Simulation summary

| Compound | Space group | System | lab value | Theory | Result |
|---|---|---|---|---|---|
| NiCrO₂ | P2₁/m | wavelength: 633, thickness: 10 | - | r²SCAN | reflectivity at 633 nm 23 %; −Re(ε)/Im(ε) at a wavelength of 633 nm 0.00; lightness index L* 58; redness (a*) 0.00; colour coordinate b* -8; chroma 8 |
| Bi₂O₂(TeO₃) | C2 | - | Bi2O2(TeO3) (Aem2): band gap 3.21 eV | HSE | calculated bandgap energy 3.11 eV |